Calculated properties

Ga2HfSe4 (space group P3m1), (11-20)-oriented surface
functional: r2SCAN
specific surface energy: 0.70 J m-2

Fe2Ga5Si (space group Pnnm), (111)-oriented surface, slab: large
functional: RPBE
RPBE-calculated hydrogen adsorption energy ΔE_H*: -0.32 eV
RPBE-calculated sulfur adsorption energy ΔE_S*: -1.38 eV
difference in energy of adsorption (H minus S) at the GGA-RPBE level: 1.06 eV

Be5O4Te (space group C2221)
functional: r2SCAN
magnetic moment: 0.00 μB per atom

CsTi2TaS6 (space group P-6c2), (0001)-oriented surface
functional: r2SCAN
specific surface energy: 0.23 J m-2

Zr4VN (space group C2/c)
functional: r2SCAN
ρ: 6.38 g/cc
energy above the convex hull of competing phases: 122 meV per atom
cohesive energy: 5.93 eV per atom
electronic density of states at the Fermi level N(EF): 0.53 per eV per atom

ZnZrSe3 (space group P-3m1)
functional: HSE06
calculated band gap Eg: 1.30 eV

LiSr2Mg2AlN4 (space group P21/m)
functional: an estimate of Ce³⁺'s light (r²SCAN+U ΔSCF and a learned potential's force constants, scaled to measurement)
estimated Eem (Ce³⁺, 5d→4f): 1.67 eV

CuMoO4-III
functional: r2SCAN
bulk modulus B: 105 GPa
experiment: bulk modulus = 62 GPa (γ, second-order Birch-Murnaghan fit, B' fixed at 4, high-pressure powder XRD)